DFT results

compound; space group; case; functional; remark; result; experimental value
S; P3221; -; DFT-PBE; without LO-TO splitting; top zone-centre optical mode 487 cm-1; S (Fddd): highest zone-centre phonon = 477 cm⁻¹ (the highest of the modes with A_g symmetry, below 20 K, by vibrational spectroscopy)
Al2AsBi; P3m1; -; DFT-PBEsol; -; E_form -0.10 eV per atom; -
cubic SrTiO3; Pm-3m; -; HSEsol; -; calculated E_g 3.31 eV; band gap = 3.2 eV (298 K)
MgAu3; Pm-3m; -; SCAN; -; near-Fermi-level density of states (DOS, window half-width ≈ 0.2 eV) 0.311 states/eV per atom; -
tetragonal strontium stannate; -; -; PBEsol+D3(BJ); -; E_form -2.49 eV per atom; -
Cd3SeTe2; Cm; ε_[001] = +1%, uniaxial; DFT-PBEsol; doubtful: the differences between the cells may be largely numerical noise or rounding; CBM effective mass 0.05 m_e; -
bismuth oxyselenide; I4/mmm; -; MACE-MPA-0 (machine-learned potential); -; "G_Hill 18.13 GPa; modulus of elasticity (Hill average) 50.89 GPa; elastic constant C11 149.2 GPa; elastic constant C12 79.08 GPa; elastic constant C13 53.98 GPa; elastic constant C33 129.5 GPa"; Young's modulus = 59.9 GPa
fcc palladium; -; -; DFT-PBE; -; "elastic constant C44 63.57 GPa; ν_VRH 0.382; longitudinal sound speed in the polycrystalline material 4.419 km s⁻¹; isotropic aggregate V_S 1.935 km s⁻¹; elastic Debye temperature θ_D 261.9 K"; C44 = 71.2 GPa (fcc, 0 K), Poisson's ratio = 0.39 (296 K, annealed), longitudinal speed of sound = 4.68 km/s, transverse speed of sound = 2.005 km/s (cubic, 0 K), Debye temperature = 270 K (fcc)
Bi3SbSe6; -; two-dimensional (2D) nanosheet; hybrid DFT (HSE06); doubtful; E_vac − E_CBM 4.81 eV; -
2H-MoTe2; P63/mmc; +3% biaxial strain in the (0001) plane; DFT (LDA); -; calculated direct gap E_g,dir 0.815 eV; unstrained MoTe2 (P63/mmc): smallest direct gap = 1.06 eV (spectroscopic ellipsometry)
SnGeTe2; Pm; +2% biaxial strain in the (001) plane; DFT-PBE; -; mean atomic volume 32.4 Å^3/atom; -
Fe7Ru; P-6m2; P = 16 GPa; SCAN; -; near-Fermi-level density of states (DOS, window half-width ≈ 0.2 eV) 0.980 states/eV per atom; -
B2NSb; P3m1; -; PET-OMat-S (machine-learned potential); -; E_form 0.77 eV per atom; -
W2Mo2S7Se; -; sheet; hybrid DFT (HSE06); -; calculated direct gap E_g,dir 2.204 eV; -
Co4GeSi3; R3; +1.2% shear, axes [0001] and [11-20]; DFT-PBEsol; -; "energy difference ΔE with respect to the unstrained lattice 0.561 meV atom⁻¹; shear stress 1.369 GPa"; -
K4P3Br3; Cm; P = 1.5 GPa; SevenNet-0 (machine-learned potential); -; mean atomic volume 34.0 Å^3/atom; -
Pb2GeSi5; Cmm2; ε_[001] = -0.8%, uniaxial; DFT-PBEsol; doubtful; near-Fermi-level density of states (DOS, window half-width ≈ 0.2 eV) 0.063 states/eV per atom; -
SnGeO4; P21/c; +3% biaxial strain in the (001) plane; DFT-PBE; doubtful; energy difference ΔE with respect to the unstrained lattice 15.69 meV atom⁻¹; -
YInN2; Cm; -; DFT-PBEsol; doubtful; hole effective mass (harmonic mean over directions) 0.771 m_e; -
InGaScAlO6; R3; -; DFT-PBEsol; -; mean atomic volume 10.6 Å^3/atom; -
WMo7N8; Cm; P = 3 GPa; revPBE; -; mean atomic volume 10.2 Å^3/atom; -
Mg3Zn3S5Se; P3m1; -; revPBE; -; CBM effective mass 0.21 m_e; -
WMoSe4; -; two-dimensional (2D) nanosheet; DFT-PBE; -; hole effective mass (harmonic mean over directions) 0.536 m_e; -
AgI; Fm-3m; -; CHGNet 0.3.0 (machine-learned potential); -; mean atomic volume 29.4 Å^3/atom; AgI (P6mm): volume = 34.45 Å³/atom (diffraction)